First-principles data

| Formula | Space group | System | Theory | Remark | Result | experiment |
|---|---|---|---|---|---|---|
| 1T-HfS₂ | P3̄m1 | As_S defect, (0001)-oriented, in-plane biaxial strain of -1%, 1 of 18 sites doped | PBE | - | calculated max. energy gap near E_F 0.322 eV; calculated HOMO-LUMO gap 0.000 eV | HfS2 (P-3m1): band gap = 2.06 eV (an indirect gap, at 20 K, by optical transmittance and thermoreflectance, on a single crystal) |
| theta-Al₂O₃ | - | - | HSE06@PBE | - | calculated max. energy gap near E_F 6.287 eV; calculated HOMO-LUMO gap 6.287 eV | band gap = 7.4 eV (θ) |
| Sb₂STe₂ | - | V_S× defect in a sheet, 35-atom supercell | HSEsol | - | calculated max. energy gap near E_F 0.526 eV; calculated HOMO-LUMO gap 0.391 eV | - |
| inverse spinel MgGa₂O₄ | Imma | V_O× defect (next to 3 Ga and 1 Mg), 28-atom supercell | HSE06@PBE | - | calculated max. energy gap near E_F 2.256 eV; calculated HOMO-LUMO gap 2.256 eV | - |
| trigonal Sn₃S₅Se | P3m1 | Cl_S defect (site 5 of 5), site fraction 1/20 | PBE+D3 | - | calculated max. energy gap near E_F 0.512 eV; calculated HOMO-LUMO gap 0.000 eV | - |
| NaCaBO3 | C2/c | Cl substituting for O (site 2 of 2), 16.7% Cl | LDA | - | calculated max. energy gap near E_F 1.883 eV; calculated HOMO-LUMO gap 0.000 eV | - |
| InAl5N6 | P3m1 | O substituting for N (site 2 of 6), 4.17% O | PBEsol | - | calculated max. energy gap near E_F 0.814 eV; calculated HOMO-LUMO gap 0.000 eV | - |
| GeSiP₂ | - | Se_P defect (site 5 of 6) in a sheet, 16.7% Se doping | PBE+D3 | - | calculated max. energy gap near E_F 1.063 eV; calculated HOMO-LUMO gap 0.000 eV | - |
| rhombohedral Ga₅AlN₅P | R3 | V_N× defect (site 1 of 3), 24-atom supercell | HSE06 | doubtful: the moment doesn't fit the electron count, so bands are partly filled on this k-mesh | calculated max. energy gap near E_F 2.405 eV; calculated HOMO-LUMO gap 0.000 eV; net spin magnetic moment per cell 0.500 μB; maximum local spin moment 0.071 μB | - |
| cubic Al₄P₃N | P4̄3m | - | HSE06 | - | calculated max. energy gap near E_F 1.333 eV; calculated HOMO-LUMO gap 1.333 eV | - |
| orthorhombic Ba₂ScTaO₆ (barium scandium tantalum oxide) | Amm2 | P_O defect (next to 2 Ta), site fraction 1/18 | HSEsol | - | calculated max. energy gap near E_F 1.259 eV; calculated HOMO-LUMO gap 0.000 eV; net spin magnetic moment per cell 1 μB; maximum local spin moment 0.354 μB | undoped Ba2ScTaO6 (Fm-3m): band gap = 4.66 eV (powder, diffuse reflectance) |
| BiSbTe₃ | - | Sn_Bi defect in a sheet, site fraction 1/4 | HSEsol | doubtful | calculated max. energy gap near E_F 0.647 eV; net spin magnetic moment per cell 0.500 μB; maximum local spin moment 0.067 μB | - |
| monoclinic Si₇Ge | Cm | V_Ge× defect, 32-atom supercell | r2SCAN | - | calculated max. energy gap near E_F 0.824 eV; calculated HOMO-LUMO gap 0.824 eV | - |
| willemite-II Si₃N₄ | I4̄3d | Hᵢ× defect, 28-atom supercell | RPBE | - | calculated max. energy gap near E_F 4.106 eV; calculated HOMO-LUMO gap 0.000 eV | undoped Si3N4 (amorphous): band gap = 5.0 eV (stoichiometric) |
| monoclinic HfZrO₄ (hafnium zirconium oxide) | Pc | Y_Zr defect, site fraction 1/4 | mBJ | - | calculated max. energy gap near E_F 5.068 eV; calculated HOMO-LUMO gap 0.000 eV | - |
| 3R-MoSe₂ | R3m | V_Mo× defect, 36-atom supercell | LDA | doubtful: the moment doesn't fit the electron count, so bands are partly filled on this k-mesh | calculated max. energy gap near E_F 0.492 eV; calculated HOMO-LUMO gap 0.000 eV | MoSe2 (R3m): optical gap = 1.54 eV (nanostructure, 1 layer, photoluminescence) |